Computed values

Formula, Space group, Case, Functional, Calculated E_gap [eV], experimental value
MoP, P-6m2, +2.4% shear strain between [11-20] and [0001], DFT (PBEsol), 0.0, "unstrained MoP (P-6m2): band gap 0 eV (a metal, no gap)"
LiLaS₂, "P-3m1, trigonal", -, hybrid DFT (HSE06), 3.1, -
Mo₃N₂, "R-3c, rhombohedral", -, hybrid DFT (HSE06), 0.0, -
Ti2B, R3m, -, DFT (PBEsol), 0.0, -
Heusler VNi₂Al, -, -, DFT (r2SCAN), 0.0, "band gap 0 eV (Heusler, a metal, no gap)"
CsCaP, "P4/nmm, tetragonal", -, hybrid DFT (HSE06), 2.4, -
Ca10CuAg, I4/mmm, "+2.4% biaxial strain in the (110) plane, other dimensions held", DFT (r2SCAN), 0.0, -
AgHg2BSe4, I-4, -1.6% biaxial strain in the (001) plane, DFT (PBEsol), 0.0, -
WVGe₂Si₂, "Amm2, orthorhombic", -, HSEsol, 0.0, -
ZrAg₂In, "P2/m, monoclinic", -, BEEF-vdW, 0.0, -
SbB₃As₄, "P-4m2, tetragonal", -, hybrid DFT (HSE06), 0.0, -
MgGe₃S₂Se₂, "R-3m, rhombohedral", -, DFT (LDA), 0.4, -
CsKSb2SSe3, P1, -1.5% biaxial strain in the (001) plane, DFT (LDA), 1.4, -
Mo₃Ag, "Cmmm, orthorhombic", -, DFT (PBEsol), 0.0, -
Mg₂Cd₂ZnTe₅, "R3m, rhombohedral", -, DFT (LDA), 1.0, -
Mg2CdZnO4, P-4m2, "+3% biaxial strain in the (001) plane, other dimensions held", hybrid DFT (HSE06), 2.8, -